{"formula": "cubic AsTe", "sg": "Fm-3m", "case": "+1.2% shear strain between [001] and [110]", "xc": "PET-OMat-S (machine-learned potential)", "energy relative to the unstrained cell [meV/atom]": 0.120, "shear stress [GPa]": 0.119}
{"formula": "Co2Al2Ge", "sg": "P-3m1", "xc": "DFT (PBEsol)", "density of states within about 0.2 eV of the Fermi level [states/eV per atom]": 0.625}
{"formula": "rhombohedral Ti2CuAl4", "sg": "R-3m", "case": "on the lattice of Pt2CuAl4", "xc": "DFT-LDA", "density of states within about 0.2 eV of the Fermi level [states/eV per atom]": 0.553}
{"formula": "Hf2NbAl", "sg": "Cmcm", "xc": "DFT (PBEsol)", "volume [Å³/atom]": 19}
{"formula": "orthorhombic ordered MoS0.5Se1.5", "sg": "Pmn21", "xc": "PET-OMAD-S+D3(BJ) (machine-learned potential)", "volume [Å³/atom]": 18}
{"formula": "Zr8Fe3Pt", "sg": "C222", "xc": "MACE-MPA-0 (machine-learned potential)", "volume [Å³/atom]": 19}
{"formula": "rhombohedral V4NbCN4", "sg": "R3m", "xc": "BEEF-vdW", "remark": "doubtful: it includes the strain energy of another functional's geometry", "formation energy [eV/atom]": -0.8}
{"formula": "trigonal Li3AgY4Se8", "sg": "P-3m1", "xc": "DFT (PBEsol)", "density [g/cm³]": 5.131, "mean distance to the nearest neighbour [Å]": 2.818, "lattice constant a [Å]": 7.935, "lattice constant c [Å]": 6.623, "mean distance from the Y site to its 6 nearest neighbours [Å]": 2.837}
{"formula": "In2Ga2NSb3", "sg": "P4mm", "xc": "HSE06 hybrid DFT", "theoretical band gap [eV]": 0.0}
{"formula": "Sb2O3", "sg": "Pccn", "experiment": "formation enthalpy -708.7 kJ/mol (298 K, assessed thermochemical value)", "xc": "r²SCAN+rVV10", "remark": "doubtful: it includes the strain energy of another functional's geometry", "formation energy [eV/atom]": -1.5}
{"formula": "orthorhombic TiAg6Al5", "sg": "Cmmm", "case": "+1.5% biaxial strain in the (001) plane", "xc": "r2SCAN meta-GGA", "lattice constant a [Å]": 4.124, "lattice constant b [Å]": 12.44, "lattice constant c [Å]": 7.738, "density [g/cm³]": 6.943, "mean distance to the nearest neighbour [Å]": 2.776, "shortest distance from Al to its first shell of neighbours [Å]": 2.727}
{"formula": "monoclinic CuInBr4", "sg": "C2/m", "case": "-1.2% biaxial strain in the (100) plane", "xc": "rev-vdW-DF2", "volume [Å³/atom]": 27}
{"formula": "Zr2GeC MAX phase", "sg": "P63/mmc", "xc": "MS-PBEl", "remark": "doubtful: it includes the strain energy of another functional's geometry", "formation energy [eV/atom]": -0.9}
{"formula": "rhombohedral tin(IV) sulfide", "sg": "R-3m", "case": "+2.4% uniaxial strain along [1-100], other dimensions held", "xc": "rev-vdW-DF2", "energy relative to the unstrained cell [meV/atom]": 4.566, "uniaxial stress, positive in tension [GPa]": 2.679}
{"formula": "15R-SiC", "sg": "R3m", "experiment": "SiC (P3m1): volume 10.34 Å³/atom (diffraction)", "xc": "DFT (PBEsol)", "volume [Å³/atom]": 10}
{"formula": "monoclinic Sc2CoGaGe", "sg": "C2/m", "xc": "HSE06 hybrid DFT", "formation energy [eV/atom]": -0.6}
{"formula": "Cu3AgO4", "sg": "Pmmm", "xc": "DFT (PBEsol)", "remark": "doubtful: the average over energy may be far from the value at the Fermi level itself, and can even change the other way", "density of states within about 0.4 eV of the Fermi level [states/eV per atom]": 0.538}
{"formula": "orthorhombic RhSbS", "sg": "Pmn21", "case": "on the lattice of RhAsS", "xc": "sX-LDA", "theoretical smallest direct gap [eV]": 1.182}
{"formula": "rhombohedral Ba2SrV2O8", "sg": "R-3m", "xc": "DFT (PBEsol)", "hole mass (harmonic mean over directions) [m_e]": 2.429}
{"formula": "monoclinic C22H12S2", "sg": "P21", "case": "at 4 GPa", "xc": "HSE06+D3(BJ)", "electron effective mass [m_e]": 1.36}
{"formula": "monoclinic InGaB2As4", "sg": "Cm", "case": "at 2.5 GPa", "xc": "r²SCANh", "onset of strong absorption (10 per μm) [eV]": 2.769, "reflectance at 589 nm [%]": 31.95, "refractive index at 589 nm": 3.592, "extinction coefficient at 589 nm": 0.170, "refractive index at 193 nm": 2.146, "extinction coefficient at 193 nm": 3.088}
{"formula": "Hf3TaS2Te5Se", "sg": "Pm", "case": "+3% biaxial strain in the (010) plane", "xc": "DFT-LDA", "theoretical band gap [eV]": 0.0}
{"formula": "trigonal K2AlF6", "sg": "P-3m1", "case": "at 15 GPa", "xc": "r2SCAN meta-GGA", "change in volume [%]": -19.69}
{"formula": "rhombohedral GaCuS2", "sg": "R-3m", "experiment": "GaCuS2 (I-42d): electron mass 0.13 m_e (phase-shift-difference)", "xc": "HSE06 hybrid DFT", "electron effective mass [m_e]": 0.33}
{"formula": "tetragonal Sc3CoAg2", "sg": "P4/mmm", "case": "+1.5% biaxial strain in the (001) plane", "xc": "DFT (PBEsol)", "strain normal to the (001) plane [%]": -1.827}
{"formula": "hexagonal HfCuCd", "sg": "P-62m", "xc": "SevenNet-0 (machine-learned potential)", "remark": "doubtful: it relaxed to a cell whose proportions differ from the given one's by over 8%; without LO-TO splitting", "highest zone-center phonon [cm-1]": 213}
{"formula": "tetragonal lanthanum copper oxysulfide", "sg": "P4/nmm", "xc": "PBEsol+U", "electron effective mass [m_e]": 0.59}
{"formula": "rhombohedral Y2Zn17", "sg": "R-3m", "case": "+2.4% biaxial strain in the (0001) plane", "xc": "DFT-LDA", "remark": "doubtful", "extinction coefficient at 589 nm": 5.224}
{"formula": "TbCu4Au", "sg": "F-43m", "xc": "DFT (PBEsol)", "formation energy [eV/atom]": -0.3}
{"formula": "Al5PtNi2", "sg": "I4/mmm", "xc": "DFT (PBEsol)", "density [g/cm³]": 7.011, "mean distance to the nearest neighbour [Å]": 2.506, "lattice constant a [Å]": 3.845, "lattice constant c [Å]": 14.33, "mean distance from the Al site to its 12 nearest neighbours [Å]": 2.681}
{"formula": "tetragonal BaSr3Zr4O12", "sg": "P-42m", "case": "+1% biaxial strain in the (001) plane, other dimensions held", "xc": "DFT (PBEsol)", "theoretical smallest direct gap [eV]": 3.583}
{"formula": "Nb3Ga4", "sg": "Immm", "xc": "DFT (PBEsol)", "elastic Debye temperature [K]": 398.1}